Calculated properties

Q: What does PBE+SOC give for rock-salt HfC (Fm-3m, cubic)?
A: The computed bandgap energy is 0.0 eV.

Task: estimate the HSEsol result for a sheet of ordered Sn<sub>0.5</sub>Ge<sub>0.5</sub>Se (ε<sub>biax</sub> = +2.4% in plane).
Answer: computed bandgap energy 1.6 eV

Q: What does GGA-PBEsol give for HgC<sub>2</sub>Se<sub>2</sub> (Pc, monoclinic)?
A: The computed bandgap energy is 1.8 eV.

Q: What does LDA give for ordered Ca<sub>0.5</sub>Sr<sub>0.5</sub>MnO<sub>3</sub> (P4/mmm, tetragonal) (remark: not the ground state)?
A: The computed bandgap energy is 0.0 eV.

Task: estimate the HSE06@PBE result for perovskite BaSnO<sub>3</sub>.
Answer: computed bandgap energy 2.5 eV
Measurements on it find a band gap of 3.1 eV (perovskite).

Q: What does r²SCAN give for LaRu<sub>2</sub>Cd<sub>2</sub>B (P4/mmm, tetragonal) ((001) in-plane biaxial strain of +4.5%)?
A: The computed bandgap energy is 0.0 eV.

Q: What does PBE+D3(BJ) give for SiO<sub>2</sub> (C2, monoclinic) ((001) in-plane biaxial strain of +2%)?
A: The computed bandgap energy is 5.5 eV.
Experimentally, unstrained SiO2 (amorphous, fused silica) has a band gap of 9.0 eV (298 K).

Task: estimate the GGA-PBEsol result for WPO4 (I41/a).
Answer: computed bandgap energy 0.0 eV

Q: What does GGA-PBE give for CuInPI (I2<sub>1</sub>2<sub>1</sub>2<sub>1</sub>, orthorhombic) (+1.5% [010]/[001] shear strain)?
A: The computed bandgap energy is 0.3 eV.

Q: What does HSEsol give for ordered In<sub>0.5</sub>Ga<sub>0.5</sub>N (P3m1, trigonal)?
A: The computed bandgap energy is 1.4 eV.
As measured, In0.5Ga0.5N (alloy, wurtzite, P63mc) has a band gap of 1.75 eV (film, 295 K, optical absorption).

Q: What does PBE0@PBE give for InGa<sub>2</sub>BN<sub>4</sub> (P3m1, trigonal)?
A: The computed bandgap energy is 2.7 eV.

Q: What does HSE give for ordered MgS<sub>0.2</sub>Se<sub>0.6</sub>Te<sub>0.2</sub> (Imm2, orthorhombic)?
A: The computed bandgap energy is 2.7 eV.

Q: What does HSE give for ordered HgSe<sub>0.5</sub>Te<sub>0.5</sub> (P-4m2, tetragonal)?
A: The computed bandgap energy is 0.0 eV.

Task: estimate the GGA-PBE result for ordered Ga<sub>0.5</sub>Al<sub>0.5</sub>Sb (P3m1, trigonal).
Answer: computed bandgap energy 0.2 eV

Task: estimate the LDA result for a sheet of As2Sb2Se3Te3.
Answer: computed bandgap energy 0.4 eV

Task: estimate the GGA-PBEsol result for CaSi6N8 (Imm2).
Answer: computed bandgap energy 3.1 eV

Task: estimate the rev-vdW-DF2 result for CdSnO2 (P4mm) (on the lattice of PbSnO2).
Answer: computed bandgap energy 0.6 eV

Q: What does GGA-PBEsol give for KFe<sub>2</sub>Sb<sub>2</sub> (I4/mmm, tetragonal) (at the lattice parameters of KFe<sub>2</sub>As<sub>2</sub>)?
A: The computed bandgap energy is 0.0 eV.

Q: What does HSE give for In<sub>4</sub>GaAs<sub>2</sub>Bi<sub>3</sub> (I-4m2, tetragonal) (at the lattice parameters of In<sub>4</sub>GaAs<sub>2</sub>Sb<sub>3</sub>)?
A: The computed bandgap energy is 0.0 eV.

Task: estimate the LDA result for ZnGeN<sub>2</sub> (P2<sub>1</sub>/c, monoclinic).
Answer: computed bandgap energy 1.5 eV
Measurements on ZnGeN2 (beta-NaFeO2-type orthorhombic, Pna21) find a band gap of 3.4 eV (powder, UV-vis diffuse reflectance).

Task: estimate the HSE result for ordered Rb<sub>0.5</sub>Li<sub>0.5</sub>Te (P6<sub>3</sub>/mmc, hexagonal) (at 1.5 gigapascals).
Answer: computed bandgap energy 0.4 eV

Task: estimate the HSE03 result for SrTiO<sub>2</sub>Se (Pmm2, orthorhombic).
Answer: computed bandgap energy 2.1 eV

Task: estimate the HSE result for Li<sub>5</sub>TaO<sub>5</sub> (C2/m, monoclinic) (under uniaxial strain of +0.8% in the [100] direction).
Answer: computed bandgap energy 5.2 eV

Task: estimate the PBE0@PBE result for ZrSn3S8 (C2/m) (+0.5% uniaxial strain along [010]) (remark: doubtful: the k-points may have missed a band edge, or a crossing of bands).
Answer: computed bandgap energy 1.6 eV